Heusler ScAg2In by DFT-HSE06 (remark: doubtful: it includes the strain energy of another functional's geometry) → ΔEf -0.36 eV per atom
Y2Rh4AlGa3 [Amm2, #38] by DFT-r2SCAN → cell volume per atom 17.7 Å³/atom
SnGeS4 [I-4] by sX-LDA (remark: doubtful: it relaxed to a cell whose proportions differ from the given one's by over 8%) → calculated band-gap energy 2.76 eV
Fr2LiScBr2Cl4 [I4/mmm, #139] by DFT-r2SCAN → cell volume per atom 29.8 Å³/atom
Au3In [I4/mmm, #139] by DFT-HSE06 → cell volume per atom 18.4 Å³/atom [experiment: Au3In (Pmmn): volume 17.98 Å³/atom (diffraction)]
CuCdInS3 [Cm, #8] by DFT-HSE06 (remark: without LO-TO splitting) → highest-frequency Γ mode without LO–TO splitting 336 cm⁻¹
CrWF6 [R-3] by DFT-r2SCAN → magnetization M 0.00 μB per atom
Ca2MgN6C6O6 [R-3, #148] by r²SCAN+D3(BJ)-ATM → cell volume per atom 9.9 Å³/atom
KBa2BiO [P4/mmm, #123] by MACE-MPA-0 (machine-learned potential) → cell volume per atom 32.5 Å³/atom
Co4CuAgAl4 [Pm, #6] by DFT-r2SCAN → density of states N(E) averaged over approximately EF ± 0.4 eV 0.522 states/eV per atom, spin polarization around the Fermi energy -37.61 %, maximum spin magnetic moment on a single atom 1.619 Bohr magnetons
Hf2TiS6 [P-3m1, #164] by DD-r²SCANH+SOC → calculated Eg^dir 1.239 eV
In2Al2As3Bi [Pmm2] by DFT-PBEsol → bulk modulus B0 56 GPa